Calculated properties

1. Lu12Ni5Zn2 (space group Imm2): the learned potential PET-OMATPES, at its own relaxed structure and not DFT's MLIP-relaxed volume 21.84 Å3/atom, formation energy ΔEf with structures relaxed and evaluated by a machine-learned interatomic potential -0.328 eV per atom, ML-potential decomposition energy (negative if stable, all structures relaxed with the same potential) 43 meV atom⁻¹
2. LuBe2C2 (space group P-3m1): the learned potential PET-MAD, at its own relaxed structure and not DFT's MLIP-relaxed volume 9.80 Å3/atom, formation energy ΔEf with structures relaxed and evaluated by a machine-learned interatomic potential -0.282 eV per atom, ML-potential decomposition energy (negative if stable, all structures relaxed with the same potential) 126 meV atom⁻¹
3. TlAl3Te5 (space group Cmc21): the learned potential PET-MAD, at its own relaxed structure and not DFT's MLIP-relaxed volume 36.54 Å3/atom, formation energy ΔEf with structures relaxed and evaluated by a machine-learned interatomic potential -0.558 eV per atom, ML-potential decomposition energy (negative if stable, all structures relaxed with the same potential) 23 meV atom⁻¹
4. Mn3Cr2O8 (space group C2/m): the learned potential PET-OMATPES, at its own relaxed structure and not DFT's MLIP-relaxed volume 10.47 Å3/atom, formation energy ΔEf with structures relaxed and evaluated by a machine-learned interatomic potential -2.177 eV per atom, ML-potential decomposition energy (negative if stable, all structures relaxed with the same potential) 51 meV atom⁻¹
5. NaAgLa2S4 (space group R-3m): the learned potential PET-MAD, at its own relaxed structure and not DFT's MLIP-relaxed volume 24.57 Å3/atom, formation energy ΔEf with structures relaxed and evaluated by a machine-learned interatomic potential -1.849 eV per atom, ML-potential decomposition energy (negative if stable, all structures relaxed with the same potential) 46 meV atom⁻¹
6. CrBN3 (space group P63mc): the learned potential PET-OMATPES, at its own relaxed structure and not DFT's MLIP-relaxed volume 7.04 Å3/atom, formation energy ΔEf with structures relaxed and evaluated by a machine-learned interatomic potential -0.623 eV per atom, ML-potential decomposition energy (negative if stable, all structures relaxed with the same potential) 268 meV atom⁻¹
7. Hf6Ni8Ir8Si7 (space group Fm-3m): the learned potential PET-OMATPES, at its own relaxed structure and not DFT's MLIP-relaxed volume 13.76 Å3/atom, formation energy ΔEf with structures relaxed and evaluated by a machine-learned interatomic potential -0.861 eV per atom, ML-potential decomposition energy (negative if stable, all structures relaxed with the same potential) 8 meV atom⁻¹
8. NaRh2P (space group P4mm): the learned potential PET-MAD, at its own relaxed structure and not DFT's MLIP-relaxed volume 18.27 Å3/atom, formation energy ΔEf with structures relaxed and evaluated by a machine-learned interatomic potential -0.463 eV per atom, ML-potential decomposition energy (negative if stable, all structures relaxed with the same potential) 165 meV atom⁻¹
9. Ca2Ru6Si5 (space group I4/mmm): the learned potential PET-MAD, at its own relaxed structure and not DFT's MLIP-relaxed volume 16.18 Å3/atom, formation energy ΔEf with structures relaxed and evaluated by a machine-learned interatomic potential -0.580 eV per atom, ML-potential decomposition energy (negative if stable, all structures relaxed with the same potential) 112 meV atom⁻¹
10. BaLa2Cu2O6 (space group I4/mmm): the learned potential PET-MAD, at its own relaxed structure and not DFT's MLIP-relaxed volume 13.90 Å3/atom, formation energy ΔEf with structures relaxed and evaluated by a machine-learned interatomic potential -2.482 eV per atom, ML-potential decomposition energy (negative if stable, all structures relaxed with the same potential) 32 meV atom⁻¹
11. Li3Be2Al2F13 (space group P312): the learned potential PET-MAD, at its own relaxed structure and not DFT's MLIP-relaxed volume 11.08 Å3/atom, formation energy ΔEf with structures relaxed and evaluated by a machine-learned interatomic potential -3.505 eV per atom, ML-potential decomposition energy (negative if stable, all structures relaxed with the same potential) 68 meV atom⁻¹
12. LiTiCl4 (space group C2): the learned potential PET-MAD, at its own relaxed structure and not DFT's MLIP-relaxed volume 21.43 Å3/atom, formation energy ΔEf with structures relaxed and evaluated by a machine-learned interatomic potential -1.899 eV per atom, ML-potential decomposition energy (negative if stable, all structures relaxed with the same potential) 60 meV atom⁻¹
13. Pt3TiTe6 (space group P-31c): the learned potential PET-MAD, at its own relaxed structure and not DFT's MLIP-relaxed volume 24.26 Å3/atom, formation energy ΔEf with structures relaxed and evaluated by a machine-learned interatomic potential -0.508 eV per atom, ML-potential decomposition energy (negative if stable, all structures relaxed with the same potential) 80 meV atom⁻¹
14. Ca3Y4As3 (space group P63mc): the learned potential PET-MAD, at its own relaxed structure and not DFT's MLIP-relaxed volume 27.83 Å3/atom, formation energy ΔEf with structures relaxed and evaluated by a machine-learned interatomic potential -1.011 eV per atom, ML-potential decomposition energy (negative if stable, all structures relaxed with the same potential) 87 meV atom⁻¹
15. Tb2Ru2CuGe (space group C2/m): the learned potential PET-OMat, at its own relaxed structure and not DFT's MLIP-relaxed volume 17.70 Å3/atom, formation energy ΔEf with structures relaxed and evaluated by a machine-learned interatomic potential -0.430 eV per atom, ML-potential decomposition energy (negative if stable, all structures relaxed with the same potential) 71 meV atom⁻¹
16. TlGd3O6 (space group C2/m): the learned potential PET-OMATPES, at its own relaxed structure and not DFT's MLIP-relaxed volume 14.44 Å3/atom, formation energy ΔEf with structures relaxed and evaluated by a machine-learned interatomic potential -2.991 eV per atom, ML-potential decomposition energy (negative if stable, all structures relaxed with the same potential) 2 meV atom⁻¹
17. Hg5O3Br (space group P-1): the learned potential PET-MAD, at its own relaxed structure and not DFT's MLIP-relaxed volume 21.03 Å3/atom, formation energy ΔEf with structures relaxed and evaluated by a machine-learned interatomic potential -0.349 eV per atom, ML-potential decomposition energy (negative if stable, all structures relaxed with the same potential) 42 meV atom⁻¹
18. K9Sm2Zn5 (space group P-3m1): the learned potential PET-OMat, at its own relaxed structure and not DFT's MLIP-relaxed volume 49.96 Å3/atom, formation energy ΔEf with structures relaxed and evaluated by a machine-learned interatomic potential -0.091 eV per atom, ML-potential decomposition energy (negative if stable, all structures relaxed with the same potential) 70 meV atom⁻¹
19. VPtAl (space group P63/mmc): the learned potential PET-OMATPES, at its own relaxed structure and not DFT's MLIP-relaxed volume 14.47 Å3/atom, formation energy ΔEf with structures relaxed and evaluated by a machine-learned interatomic potential -0.723 eV per atom, ML-potential decomposition energy (negative if stable, all structures relaxed with the same potential) 100 meV atom⁻¹
20. K2Fe7O10 (space group P31m): the learned potential PET-OMATPES, at its own relaxed structure and not DFT's MLIP-relaxed volume 13.70 Å3/atom, formation energy ΔEf with structures relaxed and evaluated by a machine-learned interatomic potential -1.445 eV per atom, ML-potential decomposition energy (negative if stable, all structures relaxed with the same potential) 110 meV atom⁻¹
21. KCuAlF6 (space group P4mm): the learned potential PET-MAD, at its own relaxed structure and not DFT's MLIP-relaxed volume 13.17 Å3/atom, formation energy ΔEf with structures relaxed and evaluated by a machine-learned interatomic potential -2.981 eV per atom, ML-potential decomposition energy (negative if stable, all structures relaxed with the same potential) 44 meV atom⁻¹
22. V4WO13 (space group Pmm2): the learned potential PET-OMATPES, at its own relaxed structure and not DFT's MLIP-relaxed volume 12.73 Å3/atom, formation energy ΔEf with structures relaxed and evaluated by a machine-learned interatomic potential -2.346 eV per atom, ML-potential decomposition energy (negative if stable, all structures relaxed with the same potential) 11 meV atom⁻¹
23. PbSnAsP (space group P4/nmm): the learned potential PET-MAD, at its own relaxed structure and not DFT's MLIP-relaxed volume 24.46 Å3/atom, formation energy ΔEf with structures relaxed and evaluated by a machine-learned interatomic potential 0.045 eV per atom, ML-potential decomposition energy (negative if stable, all structures relaxed with the same potential) 122 meV atom⁻¹
24. Hf2VRe3 (space group P63/mmc): the learned potential PET-OMATPES, at its own relaxed structure and not DFT's MLIP-relaxed volume 16.89 Å3/atom, formation energy ΔEf with structures relaxed and evaluated by a machine-learned interatomic potential -0.496 eV per atom, ML-potential decomposition energy (negative if stable, all structures relaxed with the same potential) -33 meV atom⁻¹
25. ThIn (space group P4/mmm): the learned potential PET-MAD, at its own relaxed structure and not DFT's MLIP-relaxed volume 27.72 Å3/atom, formation energy ΔEf with structures relaxed and evaluated by a machine-learned interatomic potential -0.483 eV per atom, ML-potential decomposition energy (negative if stable, all structures relaxed with the same potential) 19 meV atom⁻¹; vs expt.: ThIn (Pbcm): volume 29.22 Å³/atom (diffraction)
26. Ti2MoZn (space group Fm-3m): the learned potential PET-MAD, at its own relaxed structure and not DFT's MLIP-relaxed volume 15.27 Å3/atom, formation energy ΔEf with structures relaxed and evaluated by a machine-learned interatomic potential -0.258 eV per atom, ML-potential decomposition energy (negative if stable, all structures relaxed with the same potential) -28 meV atom⁻¹
27. Mn2UN3 (space group P63/mmc): the learned potential PET-OMATPES, at its own relaxed structure and not DFT's MLIP-relaxed volume 13.62 Å3/atom, formation energy ΔEf with structures relaxed and evaluated by a machine-learned interatomic potential -0.782 eV per atom, ML-potential decomposition energy (negative if stable, all structures relaxed with the same potential) 251 meV atom⁻¹
28. ScZr3As4 (space group P4/mmm): the learned potential PET-MAD, at its own relaxed structure and not DFT's MLIP-relaxed volume 20.47 Å3/atom, formation energy ΔEf with structures relaxed and evaluated by a machine-learned interatomic potential -1.367 eV per atom, ML-potential decomposition energy (negative if stable, all structures relaxed with the same potential) 34 meV atom⁻¹
29. CsTlZrSe3 (space group Cmcm): the learned potential PET-MAD, at its own relaxed structure and not DFT's MLIP-relaxed volume 35.52 Å3/atom, formation energy ΔEf with structures relaxed and evaluated by a machine-learned interatomic potential -1.286 eV per atom, ML-potential decomposition energy (negative if stable, all structures relaxed with the same potential) 83 meV atom⁻¹
30. La4IrP2Te (space group R-3m): the learned potential PET-MAD, at its own relaxed structure and not DFT's MLIP-relaxed volume 29.90 Å3/atom, formation energy ΔEf with structures relaxed and evaluated by a machine-learned interatomic potential -1.526 eV per atom, ML-potential decomposition energy (negative if stable, all structures relaxed with the same potential) 89 meV atom⁻¹
31. La2CoO4 (space group Ibam): the learned potential PET-OMATPES, at its own relaxed structure and not DFT's MLIP-relaxed volume 19.88 Å3/atom, formation energy ΔEf with structures relaxed and evaluated by a machine-learned interatomic potential -2.779 eV per atom, ML-potential decomposition energy (negative if stable, all structures relaxed with the same potential) 203 meV atom⁻¹; vs expt.: La2CoO4 (Cmce): volume 13.50 Å³/atom (diffraction)
32. La2FeGa6 (space group Fm-3m): the learned potential PET-OMATPES, at its own relaxed structure and not DFT's MLIP-relaxed volume 19.96 Å3/atom, formation energy ΔEf with structures relaxed and evaluated by a machine-learned interatomic potential -0.587 eV per atom, ML-potential decomposition energy (negative if stable, all structures relaxed with the same potential) 33 meV atom⁻¹